Simulation summary

tetragonal titanium niobium chromium carbide TiNbCr₂C₂ (space group P4mm) | SevenNet-0 (machine-learned potential) | E_f -0.49 eV per atom
monoclinic Si₆Ge₃CSn₂ (space group Cm), -2.25% biaxial strain in the (001) plane | PBE | near-Fermi-level density of states (DOS, window half-width ≈ 0.4 eV) 0.147 states/eV per atom | strain-induced change in total energy 9.162 meV per atom | mean biaxial stress (tension positive) -2.893 GPa
hexagonal Ni₆HfGe₃Si₃ (space group P-6m2), -0.75% biaxial strain in the (0001) plane | PBE | near-Fermi-level density of states (DOS, window half-width ≈ 0.4 eV) 0.564 states/eV per atom
wurtzite gallium arsenide (space group P6₃mc) | r2SCAN | calculated band-gap energy 0.94 eV; vs lab value: GaAs (zincblende, F-43m): band gap 1.42 eV (298 K)
Na2La2Si3O10 (space group I4/mmm), -2.4% biaxial strain in the (001) plane, other dimensions held | PET-OMAD-S (machine-learned potential) | strain-induced change in total energy 15.32 meV per atom | mean biaxial stress (tension positive) -8.957 GPa
tetragonal Tl₂BrCl (space group P4/mmm) | optB88-vdW (remark: without LO-TO splitting) | highest-frequency Γ mode without LO–TO splitting 81 1/cm
cubic perovskite NbSrO₃ | BLYP | volume per atom 13.8 A^3/atom; vs lab value: NbSrO3 (Pnma): volume 13.07 Å³/atom (diffraction)
cubic CoPd intermetallic (space group Pm-3m), on the lattice of CoFe | PBEsol | mean nearest-neighbor separation 2.425 angstrom | ⟨d⟩ from the Pd site to its 8 NNs 2.425 angstrom
cubic cesium mercury bismuth fluoride Cs₂HgBiF₆ (space group Fm-3m), at 3 GPa | PBE | density of states at the Fermi energy 0.336 states/eV per atom
bayerite (H₃AlO₃), -2% biaxial strain in the (100) plane | PBE+D3(BJ) | volume per atom 6.9 A^3/atom
tetragonal lead cadmium fluoride PbCdF₄ (space group P4/mmm), +3% uniaxial strain along [110] | PBE | mean transverse normal strain -0.845 %
ST12 germanium | PBE | ρ 5.578 g cm⁻³ | mean nearest-neighbor separation 2.522 angstrom | unit-cell parameter a 6.014 angstrom | lattice constant c 7.173 angstrom | shortest interatomic distance involving Ge 2.522 angstrom; vs lab value: density 5880 kg/m³ (γ, tP12, metastable, decompressed from high pressure), a = 5.93, c = 6.98 Å (γ, tP12, metastable, decompressed from β-Ge)
PtNiCo3 (space group P3m1) | AM05 | magnetic moment per atom 1.26 Bohr magnetons per atom
GeSiO4 (space group P21) | MACE-MPA-0 (machine-learned potential) | volume per atom 15.9 A^3/atom
cadmium bromide, two-dimensional crystal, on the lattice of CdCl2 | LDA | electron affinity χ 3.85 eV
β-quartz silica, at 4 GPa | MS2 (remark: doubtful) | hole effective mass (harmonic mean over directions) 2.996 m0
GeGa2Te4, sheet | PBEsol | mean nearest-neighbor separation 2.769 angstrom | separation of the outermost nuclei along the surface normal 9.990 angstrom | unit-cell parameter a 4.013 angstrom | ⟨d⟩ from the Ga site to its 6 NNs 2.854 angstrom
monoclinic Ge₄SSe₂Te (space group Pm), -0.5% uniaxial strain along [010] | rev-vdW-DF2 | volume per atom 24.1 A^3/atom
tetragonal TiCdO₂S (space group P4/mmm) | RPBE | elastic modulus C33 113.6 GPa | elastic modulus C44 31.67 GPa | VRH Poisson's ratio 0.269 | polycrystalline longitudinal sound velocity 6.207 km/s | polycrystalline shear wave velocity 3.489 km/s | ΘD (elastic) 465.5 K
orthorhombic La₃Si₂N₃O₄ (space group Immm), +2.25% biaxial strain in the (001) plane, other dimensions held | PBE | hole effective mass (harmonic mean over directions) 0.960 m0 | strain-induced change in total energy 16.31 meV per atom | mean biaxial stress (tension positive) 9.148 GPa
NaSbTe2 (space group R-3m) | CHGNet 0.3.0 (machine-learned potential) | volume per atom 32.1 A^3/atom
wurtzite beryllium sulfide (space group P6₃mc) | PBE (remark: without LO-TO splitting) | highest-frequency Γ mode without LO–TO splitting 595 1/cm
GeAs2CSe5 (space group P3m1) | LDA (remark: doubtful: it includes the strain energy of another functional's geometry) | E_f 0.41 eV per atom
hexagonal AgInSn₂ intermetallic (space group P-6m2) | r2SCAN (remark: doubtful) | near-Fermi-level density of states (DOS, window half-width ≈ 0.2 eV) 0.416 states/eV per atom